Computed values

Task: estimate the WC result for WRu8 (space group I4/mmm, tetragonal).
Answer: density of states within about 0.2 eV of the Fermi level 1.124 states/eV per atom

Measurements on As (R-3m) find a bulk modulus of 41.2 GPa (single crystal, single-crystal X-ray diffraction in helium at room temperature).
Task: estimate the rev-vdW-DF2 result for simple cubic As.
Answer: bulk modulus 80 GPa

Task: estimate the DFT (PBEsol) result for Fe2Pd7 (space group P-62m).
Answer: magnetic moment 0.9 μB per atom

Q: What does DFT-LDA give for Sn2HfS4Se2 (space group C2/m, monoclinic) (remark: doubtful: it includes the strain energy of another functional's geometry)?
A: The formation energy is -0.8 eV per atom.

Q: What does r2SCAN meta-GGA give for NbMn4Co (space group F-43m, cubic) (remark: doubtful)?
A: The volume is 13 Å³ per atom.

Task: estimate the r2SCAN meta-GGA result for Ga4B3N7 (space group R3m).
Answer: hole mass (harmonic mean over directions) 0.563 m_e

Q: What does PET-OMat-S (machine-learned potential) give for 15R-SiC (shear strain of +1.5% between the [11-20] and [1-100] directions)?
A: The energy relative to the unstrained cell is 1.350 meV/atom and the shear stress is 2.787 GPa.

Task: estimate the r2SCAN meta-GGA result for Pd4InSn2Sb (space group I4/mmm).
Answer: formation energy -0.2 eV per atom

Task: estimate the PET-OMat-S (machine-learned potential) result for CdGaAsSe (space group R3m).
Answer: elastic constant C44 22.18 GPa, Poisson's ratio (Hill average) 0.286, longitudinal speed of sound in a polycrystal 3.967 km/s, transverse speed of sound in a polycrystal 2.173 km/s and elastic Debye temperature 241.5 K

Task: estimate the DFT (PBEsol) result for In2SiO5 (space group Pnma, orthorhombic).
Answer: calculated smallest direct gap 2.248 eV

Q: What does DFT (PBEsol) give for Ge2ZrSnO6 (space group P4/mmm, tetragonal)?
A: The lowest optical phonon at the zone centre (negative if imaginary) is -235.2 cm⁻¹, the onset of strong absorption (10 per μm) is 2.663 eV, the reflectance at 589 nm is 29.23 %, the refractive index at 589 nm is 3.349, the extinction coefficient at 589 nm is 0.118 and the refractive index at 193 nm is 1.561.

Task: estimate the HSE06 hybrid DFT result for Ca2TiO4 (space group P4122).
Answer: calculated band gap 4.9 eV

Q: What does r2SCAN meta-GGA give for HfZr4Zn (space group P4/mmm, tetragonal) (+1.5% (100) biaxial strain, out-of-plane dimension fixed)?
A: The calculated band gap is 0.0 eV.

Task: estimate the SCAN result for HfSi6CGe6 (space group Cm, monoclinic).
Answer: density of states within about 0.4 eV of the Fermi level 0.161 states/eV per atom

Q: What does MACE-MPA-0 (machine-learned potential) give for AuCu3-type USn3 (remark: not the ground state)?
A: The bulk modulus is 83 GPa.

Q: What does BEEF-vdW give for SbBPAs (space group R3m)?
A: The calculated band gap is 0.0 eV.

Task: estimate the DFT (PBEsol) result for CrNi7 (space group P4/mmm).
Answer: formation energy 0.0 eV per atom

Q: What does TPSS give for Ca3Mg6Sb2PAs3 (space group P31m)?
A: The electron effective mass is 0.36 electron masses.

Q: What does HSE06 hybrid DFT give for Mg3MnO4 (space group Cmmm, orthorhombic)?
A: The magnetic moment is 0.0 μB per atom.

Q: What does DFT (PBEsol) give for In3GaP3Sb (space group Cm, monoclinic) (+3% [010] uniaxial strain)?
A: The volume is 26 Å³ per atom.

Q: What does HLE17 give for C28H22O2S4 (space group P21/c)?
A: The hole mass (harmonic mean over directions) is 2.028 m_e.

Task: estimate the DFT (PBEsol) result for Cu5Hg2Al (space group I4/mmm, tetragonal).
Answer: bulk modulus 131 GPa

Q: What does rev-vdW-DF2 give for BiSb3As4Se4 (space group Cm, monoclinic)?
A: The volume is 27 Å³ per atom.

Q: What does PBEsol+SOC give for K2TaAlO6 (space group P4/mmm, tetragonal) (ordered P4/mmm structure with 67% unlike-atom pairs)?
A: The calculated band gap is 0.0 eV.

Task: estimate the HSE06 hybrid DFT result for Ir4Pt6Ni2CuAu3 (space group P1) (at 3 GPa).
Answer: volume 14 Å³ per atom

Q: What does HSE03 give for Fe2CoGe (space group P4/mmm) (remark: doubtful)?
A: The lowest optical phonon at the zone centre (negative if imaginary) is 170.8 cm⁻¹.

Q: What does HSE06+D3(BJ) give for InSbSe4 (space group P1)?
A: The calculated band gap is 0.0 eV.

Q: What does DFT (PBEsol) give for Hf4Pt4TlInSb2 (space group I-4, tetragonal) (remark: doubtful)?
A: The electron effective mass is 0.73 electron masses.

Task: estimate the GLLB-SC result for CdCN2 (space group R-3m, rhombohedral) (shear strain of +3.6% between the [11-20] and [0001] directions).
Answer: calculated band gap 3.9 eV

Task: estimate the HSE06 hybrid DFT result for NbW5Mo (space group Fmm2, orthorhombic) (biaxial ε∥ = +1.5%, (001) plane).
Answer: calculated band gap 0.0 eV

Task: estimate the WC result for BaAg2 (space group Cmmm, orthorhombic).
Answer: density of states within about 0.4 eV of the Fermi level 0.442 states/eV per atom

Task: estimate the vdW-DF-cx result for VNi6Si (space group P4/mmm, tetragonal).
Answer: density of states within about 0.2 eV of the Fermi level 0.771 states/eV per atom